crystal & space group & case & functional & remark & result & experiment \\
\hline
trigonal GaAsSiTe & #156 & - & GW (G₀W₀@HSE06) & - & calculated direct band gap 1.134 eV & - \\
orthorhombic Cu$_2$SnS$_3$ & #44 & - & HSE06 & doubtful & calculated direct band gap 0.598 eV & - \\
zinc-blende ZnSe & F-43m & +2.25% uniaxial strain along [110], other dimensions held & LDA+U & - & calculated direct band gap 1.483 eV & unstrained ZnSe (F-43m): band gap = 2.58 eV (298 K, direct) \\
AuBC4N4 & P-43m & - & ωB97X & - & calculated direct band gap 10.33 eV & - \\
tetragonal NaCuO & #139 & - & HSE06 & - & calculated direct band gap 2.812 eV & - \\
orthorhombic ThTeF$_2$ & #59 & -0.8% uniaxial deformation along [001] & Hartree-Fock & - & calculated direct band gap 7.614 eV & - \\
monoclinic MgCu$_2$SnSSe$_3$ & #8 & - & HSE06 & - & calculated direct band gap 1.080 eV & - \\
orthorhombic In$_2$GaAlP$_4$ & #25 & constrained to the In$_2$GaAlAs$_4$ lattice & HSE06 & - & calculated direct band gap 1.433 eV & - \\
rhombohedral InAlPAs & #160 & - & SCAN+rVV10 & - & calculated direct band gap 1.673 eV & - \\
hexagonal HfSe$_2$ & #186 & - & MS2 & - & calculated direct band gap 1.604 eV & HfSe2 (1T, P-3m1): smallest direct gap = 2.02 eV (reflectivity) \\
Mg2Cd4S3Se3 & P2/m & - & HSEsol & - & calculated direct band gap 1.324 eV & - \\
delta-GaSe & P63mc & +2% uniaxial strain along [11-20], other dimensions held & HSE06+D3(BJ) & - & calculated direct band gap 1.645 eV & GaSe (P63mc): band gap = 2.3 eV (film, 3 layers, 77 K, scanning tunnelling spectroscopy) \\
orthorhombic In$_2$S$_2$Se & #44 & - & mTASK & - & calculated direct band gap 1.849 eV & - \\
tetragonal SiGe$_9$ & #119 & -0.8% uniaxial deformation along [110] & r²SCAN & - & calculated direct band gap 0.630 eV & - \\
tetragonal InAl$_3$P$_4$ & #115 & P = 1 GPa & evGW0@r2SCAN & - & calculated direct band gap 2.413 eV & - \\
rhombohedral KMg$_2$Cd$_2$P$_3$ & #166 & constrained to the KMg$_2$Cd$_2$As$_3$ lattice & HSE06 & - & calculated direct band gap 1.174 eV & - \\
tetragonal CdZnTe$_2$ & #122 & - & HSE06 & - & calculated direct band gap 1.808 eV & - \\
Nb2O5 & C2/m & - & vdW-DF3-opt2 & - & calculated direct band gap 2.578 eV & Nb2O5 (orthorhombic, Pbam): band gap = 3.5 eV \\
orthorhombic Zn$_5$S$_3$Te$_2$ & #44 & - & LDA & - & calculated direct band gap 0.632 eV & - \\
Ba2YAg5S6 & C2/m & - & r2SCAN0 & - & calculated direct band gap 3.196 eV & - \\
In3AsO4 & P63 & - & HSE06 & - & calculated direct band gap 2.177 eV; hole effective mass (harmonic mean over directions) 0.783 m_0; Hill-averaged shear modulus G$_H$ 10.09 GPa; Hill Young's modulus E$_H$ 23.59 GPa; C$_{11}$ 19.05 GPa; C$_{12}$ 4.73 GPa & - \\
monoclinic Cs$_4$AuLiAs$_2$ & #12 & - & evGW@r2SCAN & - & calculated direct band gap 2.145 eV & - \\
rhombohedral In$_3$Ga$_4$P$_7$ & #160 & constrained to the In$_3$Ga$_4$As$_7$ lattice & LDA & doubtful: the gap is so narrow that the bands may be crossed or inverted & calculated direct band gap 0.040 eV & - \\
scheelite-type PbWO$_4$ & - & initial symmetry I41/a & HSE06 & - & calculated direct band gap 4.553 eV & optical gap = 4.3 eV (exciton peak from polarized reflectivity) \\
tetragonal AgInTe$_2$ & #121 & under biaxial strain of -1% in the (110) plane & GW (G₀W₀@r2SCAN) & - & calculated direct band gap 1.841 eV & unstrained AgInTe2 (I-42d): smallest direct gap = 1.12 eV (300 K, absorption) \\
orthorhombic SnSiGe$_2$ & #25 & P = 4.5 GPa & HSE06 & - & calculated direct band gap 0.723 eV & - \\
monoclinic Li$_3$Tl$_2$Br$_5$ & #12 & under biaxial strain of +1% in the (001) plane & r2SCAN+rVV10 & - & calculated direct band gap 3.881 eV & - \\
KSbTe2 & R-3m & - & HSE06 & - & calculated direct band gap 1.654 eV & - \\
rhombohedral Mg$_2$ScTaO$_6$ & #146 & under biaxial strain of +1.5% in the (0001) plane & r²SCAN & - & calculated direct band gap 5.029 eV & - \\
cubic Cd$_3$ZnS$_4$ & #215 & - & r²SCAN & - & calculated direct band gap 1.739 eV & - \\
2H-WSe$_2$ & - & +0.5% uniaxial deformation along [11$\bar{2}$0] & HSEsol & - & calculated direct band gap 1.893 eV & WSe2 (P63/mmc): smallest direct gap = 1.69 eV (as the energy of the A exciton, extrapolated to 0 K, by reflectance contrast spectroscopy, on a flake 20 nm thick) \\
rhombohedral Ca$_2$AgO$_6$I & #146 & +3% uniaxial deformation along [1$\bar{1}$00] & GW (G₀W₀@HSE06) & - & calculated direct band gap 4.018 eV & - \\